r2SCAN meta-GGA run on fluorite-type PtSn2, +3% uniaxial strain along [111] finished: density of states within about 0.2 eV of the Fermi level = 0.324 states/eV per atom, mean Fermi velocity = 9.024 10⁵ m/s, Drude plasma energy (mean over directions) = 5.888 eV, Drude plasma energy (in the basal plane) = 5.855 eV, Drude plasma energy (along c) = 5.954 eV, resistivity times mean free path, ρλ (mean over directions) = 14.37 10⁻¹⁶ Ω m²
DFT (PBEsol) run on MgZnS2 (P-4m2) finished: volume = 20.8 Å³/atom
DFT (PBE) run on palladium, +2.4% uniaxial strain along [001] finished: calculated band gap = 0.00 eV; vs experiment: unstrained Pd (Fm-3m): band gap 0 eV (a metal, no gap)
DFT (PBEsol) run on beta-molybdenum monoboride (Cmcm) finished: phonon-limited resistivity at 300 K = 12.6 μΩ cm; vs experiment: resistivity 25 μΩ cm (β, 298 K)
PET-OMAD-S (machine-learned potential) run on LuNi2 Laves phase finished: volume = 14.2 Å³/atom; vs experiment: volume 14.69 Å³/atom (diffraction)
rSCAN run on hexagonal TiNbN2 (P-6m2) finished: formation energy = -1.52 eV/atom
DFT (PBEsol) run on tetragonal YC2 (I4/mmm) finished: bulk modulus = 124 GPa
BLYP run on hexagonal Ti2AlN (P6_3/mmc) finished: density of states within about 0.2 eV of the Fermi level = 0.501 states/eV per atom
DFT-LDA run on delafossite CuGaO2 (R-3m), +1.2% uniaxial strain along [0001] finished: volume = 10.8 Å³/atom; vs experiment: unstrained CuGaO2 (R-3m): volume 11.32 Å³/atom (diffraction)
r2SCAN meta-GGA run on hexagonal ordered Hf0.25Zr0.75N (P-6m2) finished: elastic constant C33 = 552.2 GPa, elastic constant C44 = 122.0 GPa, Poisson's ratio (Hill average) = 0.247, longitudinal speed of sound in a polycrystal = 7.352 km/s, transverse speed of sound in a polycrystal = 4.264 km/s, elastic Debye temperature = 616.3 K
DFT (PBEsol) run on titanium(III) nitride finished: density of states within about 0.4 eV of the Fermi level = 0.407 states/eV per atom, shear modulus (Hill average) = 204.8 GPa, Young's modulus (Hill average) = 500.6 GPa, elastic constant C11 = 660.6 GPa, elastic constant C12 = 119.6 GPa, elastic constant C44 = 169.8 GPa; vs experiment: shear modulus 192 GPa (cubic), Young's modulus 450 GPa (298 K), C11 625 GPa (cubic), C12 165 GPa (cubic), C44 163 GPa (cubic)
DFT (PBEsol) run on MgZnTe2 (P-4m2) finished: volume = 30.5 Å³/atom
WC run on PbHg2 (P6/mmm) finished: density of states within about 0.2 eV of the Fermi level = 0.344 states/eV per atom, mean Fermi velocity = 10.89 10⁵ m/s
r2SCAN meta-GGA run on trigonal Al2Cu (P-3m1) finished: calculated band gap = 0.00 eV; vs experiment: Al2Cu (Al2Cu type, I4/mcm): band gap 0 eV (a metal, no gap)
r2SCAN meta-GGA run on TeS3 (R-3c) (remark: doubtful) finished: lattice constant c = 13.32 Å
r2SCAN meta-GGA run on hexagonal titanium diboride, +1% biaxial strain in the (0001) plane finished: energy relative to the unstrained cell = 3.671 meV/atom, mean in-plane stress, positive in tension = 6.708 GPa